[r2SCAN0] LiCu3TiS4 (P-43m), on the r2SCAN structure: calculated band gap E_g = 3.4 eV; vs observed: band gap = 2.23 eV (powder, diffuse reflectance)
[GGA-PBEsol] B2 YCu: formation energy per atom = -0.2 eV per atom; vs observed: formation enthalpy = -39 kJ/mol, or -0.2 eV/atom
[MS2] La3CuO2S3 (Pnma): unit-cell parameter a = 13.991 Å, unit-cell edge length b = 3.917 Å, c-axis length = 12.446 Å; vs observed: a = 14.032, b = 3.934, c = 12.521 Å (diffraction, on the paper's own axes)
[B3LYP] cubic SrTiO3 (Pm-3m) (remark: the highest polar mode's): transverse optical phonon frequency at the Γ point = 522 1/cm
[r²SCAN] Sc5Pb3 (P63/mcm): net spin moment = 0.1 Bohr magnetons per atom
[revPBE+D3] lacunar spinel GaV4S8 (F-43m): site-resolved spin magnetic moment of V = 0.58 μB; vs observed: GaV4S8 (rhombohedral lacunar spinel, R3m): ordered moment = 0.22 μB (for V, 1.5 K, powder neutron diffraction)
[r2SCAN+D4] monoclinic Ga2S3 (Cc) (remark: the highest of several in any direction): ω_LO(Γ) = 435 1/cm; vs observed: Ga2S3 (γ, F-43m): zone-centre LO phonon = 10.8 THz (298 K, infrared reflectivity)
[r2SCAN+rVV10] monoclinic Al2Mo3O12: V/N = 14 Å³ per atom
[PBE+D3] chalcopyrite MnGeAs2: unit-cell parameter a = 5.747 Å, c-axis length = 10.925 Å
[BEEF-vdW] LaTe3 (Cmcm): V/N = 34 Å³ per atom
[HSE] body-centered cubic K: V/N = 75 Å³ per atom; vs observed: volume = 72.23 Å³/atom (78 K, diffraction)
[BEEF-vdW] orthorhombic Bi2S3 (remark: without LO-TO splitting): highest phonon wavenumber at q = 0 (without LO–TO splitting) = 289 1/cm
[revPBE] zinc-blende GaN (F-43m): formation energy per atom = -0.3 eV per atom; vs observed: GaN (P63mc): formation enthalpy = -37.7 kcal/mol (N2 equilibrium pressure)
[GGA-PBEsol] OsSe2 (Pa-3): formation energy per atom = -0.2 eV per atom; vs observed: formation enthalpy = -120.1 kJ/mol, or -0.4149 eV/atom (cubic, 298 K)
[rVV10] Pt2B (P63/mmc): formation energy per atom = -0.1 eV per atom
[optB86b-vdW] cubic perovskite TlMnCl3 (Pm-3m): bulk modulus B_0 = 39 GPa
[r²SCAN] CdSiP2 chalcopyrite: bulk modulus B_0 = 84 GPa; vs observed: bulk modulus = 97 GPa (chalcopyrite)
[B3LYP] orthorhombic CaCl2 (Pnnm): formation energy per atom = -2.7 eV per atom; vs observed: formation enthalpy = -795.4 kJ/mol (298 K)
[optB86b-vdW] FeB-type HfSi: unit-cell parameter a = 6.873 Å, unit-cell edge length b = 3.775 Å, c-axis length = 5.230 Å; vs observed: a = 6.889, b = 3.772, c = 5.223 Å (diffraction, on the paper's own axes)
[MS2] cubic perovskite CaTiO3: formation energy per atom = -3.2 eV per atom; vs observed: CaTiO3 (Pnma): formation enthalpy = -1661 kJ/mol (298 K, Kubaschewski's thermochemical tables)
[GGA-PBE] Heusler Co2FeGe (Fm-3m): site-resolved spin magnetic moment of Co = 1.41 μB, site-resolved spin magnetic moment of Fe = 2.87 μB; vs observed: ordered moment = 2.56 μB (for Fe, 5 K, powder neutron diffraction)
[r2SCAN+D4] CsPbI2Br (Pnma): calculated E_g (direct) = 2.17 eV
[r²SCAN] orthorhombic PdS2 (Pbca): unit-cell parameter a = 5.487 Å, unit-cell edge length b = 5.576 Å, c-axis length = 7.901 Å; vs observed: a = 5.46, b = 5.541, c = 7.531 Å (powder, on the paper's own axes)
[G₀W₀@HSE06] Bi12TiO20 (I23), on the r2SCAN structure: calculated E_g (direct) = 4.45 eV
[AM05] LiBH4 (Pnma): calculated E_g (direct) = 6.89 eV
[AM05] inverse spinel MgFe2O4 (Imma): G_iso = 70.1 GPa, polycrystalline elastic modulus E = 183 GPa, ν (polycrystalline) = 0.307; vs observed: MgFe2O4 (alloy, Fd-3m): shear modulus = 80.1 GPa (ultrasonics at 300 MPa)
[r2SCAN0] Pb2(VO)3(SeO3)5 (Pnma): site-resolved spin magnetic moment of V = 0.73 μB
[r2SCAN+rVV10, harmonic] TiS3 (P21/m): maximum Gamma-point phonon wavenumber with the LO-TO correction = 569 1/cm
[r2SCAN0] KEuGeS4 (P21) (remark: without LO-TO splitting): highest phonon wavenumber at q = 0 (without LO–TO splitting) = 435 1/cm
[SCAN] orthorhombic perovskite SrHfO3 (Pnma): calculated E_g (direct) = 4.68 eV; vs observed: SrHfO3 (Pnma): band gap = 6.1 eV (film, spectroscopic ellipsometry)
[HSE] CsTi3Bi5 (P6/mmm): unit-cell parameter a = 5.762 Å, c-axis length = 9.913 Å
[r²SCAN] Heusler Co2VGa: binding energy per atom relative to free atoms = 4.54 eV per atom